With rev-vdW-DF2, we obtain for CdI2-type FeBr2 (P-3m1) a D(E) averaged from about 0.2 eV below to about 0.2 eV above EF of 0.942 states/eV per atom, a Fermi velocity averaged over the Fermi surface of 1.228 10⁵ m/s, a spin polarization near EF of -100 % and a highest spin moment of any atom of 3.452 Bohr magnetons. In the lab, FeBr2 (P-3m1) shows an ordered moment of 4.2 μB (for Fe, 4.2 K).
Calculations on a nanosheet of Mo2ReS5Se with DFT-LDA yield a D(E) averaged from about 0.2 eV below to about 0.2 eV above EF of 0.484 states/eV per atom.
Calculations on Rb5Ag3 (P3m1) with GGA-PBEsol yield a D(E) averaged from about 0.2 eV below to about 0.2 eV above EF of 0.534 states/eV per atom.
With r²SCAN, we obtain for TaHfC2 (P4/mmm) a D(E) averaged from about 0.2 eV below to about 0.2 eV above EF of 0.247 states/eV per atom and a Fermi velocity averaged over the Fermi surface of 8.646 10⁵ m/s.
Calculations on CoPt (Pm-3m) (same cell size and shape as CoFe) with GGA-PBEsol yield a D(E) averaged from about 0.2 eV below to about 0.2 eV above EF of 1.771 states/eV per atom, a spin polarization near EF of -45.33 %, a single-crystal elastic constant C11 of 306.1 GPa, a single-crystal elastic constant C12 of 567.4 GPa, a single-crystal elastic constant C44 of 263.6 GPa and a highest spin moment of any atom of 1.173 Bohr magnetons. In experiments on CoPt (P4/mmm), the ordered moment is 1.7 μB (for Co, on a powder).
Calculations on Fe4RhCo3 (P4/mmm) (at p = 3 GPa) with GGA-PBEsol yield a D(E) averaged from about 0.2 eV below to about 0.2 eV above EF of 0.819 states/eV per atom, a spin polarization near EF of -60.86 % and a highest spin moment of any atom of 2.805 Bohr magnetons.
Calculations on NbV (Cmmm) (+2.4% biaxial strain in the (010) plane, other dimensions held) with GGA-PBEsol yield a D(E) averaged from about 0.2 eV below to about 0.2 eV above EF of 1.710 states/eV per atom, a Fermi velocity averaged over the Fermi surface of 3.840 10⁵ m/s and an average in-plane stress (σxx + σyy)/2 (tensile > 0) of 8.362 GPa.
With revPBE, we obtain for IrAgCdSn (P21) a D(E) averaged from about 0.2 eV below to about 0.2 eV above EF of 0.244 states/eV per atom.